First-principles data

When Pt5SiP [P4/mmm] is calculated with LDA, the mean density of states in a window of roughly ±0.2 eV centred on EF is 0.414 states/eV per atom.
When RaP₂O₆ [P-31m, #162] is calculated with PET-MAD-S 1.6 (machine-learned potential), the Voigt–Reuss–Hill shear modulus is 67.21 GPa, the Young's modulus (Voigt–Reuss–Hill average) is 171.9 GPa, the C11 is 305.5 GPa, the C12 is 93.85 GPa, the C13 is 56.63 GPa and the C33 is 185.8 GPa.
When ScSb₃Se₂Te₄ [R3m, #160] is calculated with r2SCAN+rVV10, the formation enthalpy is -0.5 eV atom⁻¹.
When ZnHfN2 [P3m1] is calculated with HSE, the theoretical energy band gap is 3.4 eV.
We ran RS-DDH on NiRe2O8 [P-3m1] (+3% biaxial strain in the (0001) plane) and found that its theoretical energy band gap is 5.7 eV.
When RbMgTlF₄ [I4mm, #107] (-1.2% isotropic strain within the (001) plane) is calculated with r2SCAN+D4, the lowest ω_opt(Γ) (< 0 if imaginary) is 56.51 cm-1, the average high-frequency dielectric constant is 2.664, the directionally averaged long-wavelength refractive index is 1.632 and the birefringence n∥ − n⊥ relative to the optic axis is -0.060.
We ran r²SCAN on Ga₂AlAsSe₃ [Cm, #8] and found that its formation enthalpy is -0.7 eV atom⁻¹.
When ScPtSn [P6₃mc, #186] is calculated with PET-MAD-S 1.6 (machine-learned potential), the C44 is 44.30 GPa, the νH is 0.331, the longitudinal wave velocity of the polycrystalline aggregate is 3.852 km s⁻¹, the transverse acoustic velocity vT in polycrystalline form is 1.937 km s⁻¹ and the Debye temperature (elastic) is 237.6 K.
We ran LDA on HfZrBr8 [P2] and found that its theoretical Eg^dir is 2.883 eV.
When SrCdZn₂Si₂ [P-3m1, #164] is calculated with PET-OMat-S (machine-learned potential) (remark: without LO-TO splitting), the highest-frequency Γ mode without LO–TO splitting is 275 cm-1.
When Ca₂PbI₆ [C2/m, #12] is calculated with r2SCAN+rVV10, the cell volume per atom is 41 Å³ per atom.
When Zr₄Al₃ [P6/mmm, #191] is calculated with r²SCAN, the mean density of states in a window of roughly ±0.2 eV centred on EF is 0.505 states/eV per atom.
We ran r²SCAN on TaNi [P4/mmm, #123] and found that its lowest ω_opt(Γ) (< 0 if imaginary) is 173.8 cm-1.
When Cs₂ZnH₄ [I4/mmm, #139] is calculated with GGA-PBEsol, the theoretical Eg^dir is 1.764 eV.
When CaC2-type barium peroxide (+3.6% [001]/[110] shear strain) is calculated with PET-OMat-S+D3(BJ) (machine-learned potential), the E_strained − E_unstrained is 1.830 meV/atom and the tangential stress is 0.954 GPa.
When Ti₄Cr [I4/m, #87] is calculated with RPA@r2SCAN, the formation enthalpy is 0.1 eV atom⁻¹.
When AgMn₂GaSe₄ [I-42m, #121] is calculated with PBE0 (remark: not the ground state), the cell volume per atom is 26 Å³ per atom.
When InAlBSb₃ [P3m1, #156] is calculated with r²SCAN, the mean density of states in a window of roughly ±0.2 eV centred on EF is 0.070 states/eV per atom.
When unstrained CuTe (Pmmn) is measured, the volume is 21.37 Å³/atom (diffraction). We ran r2SCAN+D3(BJ) on orthorhombic copper monotelluride (+3% isotropic strain within the (001) plane) and found that its cell volume per atom is 23 Å³ per atom.
When CuHg₂AlSe₄ [I-4, #82] is calculated with GGA-PBEsol, the K0 is 61 GPa.
When LaAgCdSb₂ [P3m1, #156] (at p = 2 GPa) is calculated with r²SCAN (remark: without LO-TO splitting), the highest-frequency Γ mode without LO–TO splitting is 151 cm-1.
Experimentally, unstrained SiC (4H, P63mc) has a band gap of 3.25 eV (indirect). We ran HSE on 4H-silicon carbide (-1.5% isotropic strain within the (10-10) plane) and found that its theoretical energy band gap is 3.1 eV.
When TiGeO₄ [C222₁, #20] is calculated with rigid-ion Morse (force field) (remark: doubtful), the cell volume per atom is 22 Å³ per atom.
When anti-Ruddlesden-Popper Sr4Sb2O [I4/mmm] is calculated with MACE-MPA-0 (machine-learned potential), the formation enthalpy is -1.6 eV atom⁻¹.